Calculated properties

rhombohedral ZnMn₃O₇ in R3̄, ε_biax = +2% in the (0001) plane by MACE-MPA-0 (machine-learned potential) → atomic volume 11.6 Å³/atom
trigonal In₅GaN₆ in P3m1, ε_biax = +3% in the (0001) plane by DFT (PBEsol) → atomic volume 15.4 Å³/atom
SnGe2Si2 in R3m by GFN1-xTB (tight binding) → atomic volume 24.7 Å³/atom
monoclinic Sc₂InGaO₆ in Cm by SevenNet-0 (machine-learned potential) → atomic volume 13.1 Å³/atom
SnGeTe2 in Imma by PET-OMAD-S (machine-learned potential) → atomic volume 28.3 Å³/atom
monoclinic SnPtS₄ in C2/m, ε_biax = -1.5% in the (001) plane by PBE+D3(BJ) → atomic volume 20.0 Å³/atom
B1 LiBr, P = 1 GPa by DFT (r2SCAN) → atomic volume 19.7 Å³/atom [expt.: LiBr (Fm-3m) at ambient pressure: volume 20.81 Å³/atom (diffraction)]
anatase TiO₂ in I4₁/amd by MACE-MPA-0+D3(BJ) (machine-learned potential) → atomic volume 11.6 Å³/atom [expt.: volume 11.36 Å³/atom (diffraction)]
In3GaTe4 in P3m1 by PBE+D3(BJ) → atomic volume 33.7 Å³/atom
orthorhombic In₂TeS in Fmmm, ε_biax = -1.6% in the (001) plane by PET-MAD-S 1.6 (machine-learned potential) → atomic volume 29.4 Å³/atom
orthorhombic HInO₂ in Pmn2₁, P = 10 GPa by PET-OMAD-S (machine-learned potential) → atomic volume 9.3 Å³/atom [expt.: HInO2 (Pmn21) at ambient pressure: volume 9.80 Å³/atom (diffraction)]
monoclinic PbSiCl₆ in C2, uniaxially strained by +1.2% along [100] by MACE-MPA-0+D3(BJ) (machine-learned potential) → atomic volume 29.2 Å³/atom
orthorhombic Ni₂GeSi in Pmc2₁ by DFT (PBE) → atomic volume 13.0 Å³/atom
orthorhombic W₃MoO₁₂ in Amm2, uniaxially strained by -3% along [100] by PET-MAD-S 1.6 (machine-learned potential) → atomic volume 13.9 Å³/atom
SbCl3 in P63 by PET-MAD-S 1.6+D3(BJ) (machine-learned potential) → atomic volume 30.5 Å³/atom
rhombohedral Cs₄CdNi₃F₁₂ in R3̄m, ε_biax = +1.2% in the (0001) plane by PET-OMat-S+D3(BJ) (machine-learned potential) → atomic volume 17.3 Å³/atom [expt.: unstrained Cs4CdNi3F12 (R-3m): volume 16.70 Å³/atom (diffraction)]
hexagonal NbPCl in P6̄m2, P = 6 GPa by vdW-DF-C09 → atomic volume 17.1 Å³/atom
orthorhombic Pb₂SnTiO₆ in Pmm2 by SevenNet-0 (machine-learned potential) → atomic volume 13.8 Å³/atom
trigonal B₃PSb₂ in P3m1, ε_biax = +2% in the (0001) plane by SevenNet-0 (machine-learned potential) → atomic volume 16.8 Å³/atom
monoclinic RuCo₂Cu in Cm by SevenNet-0 (machine-learned potential) → atomic volume 11.9 Å³/atom
PdCd3 in Pm-3m by r2SCAN+rVV10 → atomic volume 18.4 Å³/atom
1T-HfS₂ by PBE+D3(BJ) → atomic volume 21.5 Å³/atom
InP by DFT (PBEsol) → atomic volume 25.3 Å³/atom [expt.: volume 25.03 Å³/atom (diffraction)]
cubic CaLaTi₂O₆ in Fm3̄m by DFT (r2SCAN) → atomic volume 11.8 Å³/atom